First-principles data

MACE-MPA-0 (machine-learned potential) run on Ta3Nb3C4 (P3m1) finished: formation energy from the elements = -0.60 eV atom⁻¹
PBE run on HfZrTi2O8 (I-4m2) finished: formation energy from the elements = -3.19 eV atom⁻¹
AM05 run on W2MoSi6 (C222) finished: formation energy from the elements = -0.51 eV atom⁻¹
LDA run on silver indium disulfide (No. 156) finished: formation energy from the elements = -0.45 eV atom⁻¹
PBE run on CuGe2SnTe5 (No. 156) (remark: doubtful: it includes the strain energy of another functional's geometry) finished: formation energy from the elements = -0.06 eV atom⁻¹
LDA run on CdSnSi2O7 (No. 5) (remark: doubtful: it includes the strain energy of another functional's geometry) finished: formation energy from the elements = -2.42 eV atom⁻¹
LDA run on ordered PdSe1.5S0.5 (No. 4) (remark: doubtful: it includes the strain energy of another functional's geometry) finished: formation energy from the elements = -0.24 eV atom⁻¹
PBEsol run on Bi2PbSnO6 (Pmm2) finished: formation energy from the elements = -1.21 eV atom⁻¹
PBEsol run on ordered LiBr0.5I0.5 (No. 160) finished: formation energy from the elements = -1.51 eV atom⁻¹
PBE run on ordered ZrS1.5Se0.5 (No. 44) (remark: doubtful: it includes the strain energy of another functional's geometry) finished: formation energy from the elements = -1.57 eV atom⁻¹
RPBE run on M'-YTaO4 (P2/c), started as Pc (remark: doubtful: it includes the strain energy of another functional's geometry) finished: formation energy from the elements = -3.09 eV atom⁻¹ [lab value: formation enthalpy -2067 kJ/mol (M' monoclinic, powder, 298 K, oxide melt solution calorimetry with literature oxide enthalpies)]
revPBE run on lead zirconium hafnium oxide Pb2ZrHfO6 (No. 225) (remark: doubtful: it includes the strain energy of another functional's geometry) finished: formation energy from the elements = -2.29 eV atom⁻¹
BLYP run on calcium cobalt titanium oxide CaCo2TiO6 (No. 155) (remark: doubtful: it includes the strain energy of another functional's geometry) finished: formation energy from the elements = -1.97 eV atom⁻¹
LDA run on magnesium silicon nitride (No. 156) finished: formation energy from the elements = -1.12 eV atom⁻¹
revPBE run on HfGeN2 (No. 123) (remark: doubtful: it includes the strain energy of another functional's geometry) finished: formation energy from the elements = -0.34 eV atom⁻¹
PBEsol run on sodium tin lead iodide Na2SnPbI6 (No. 123) finished: formation energy from the elements = -0.83 eV atom⁻¹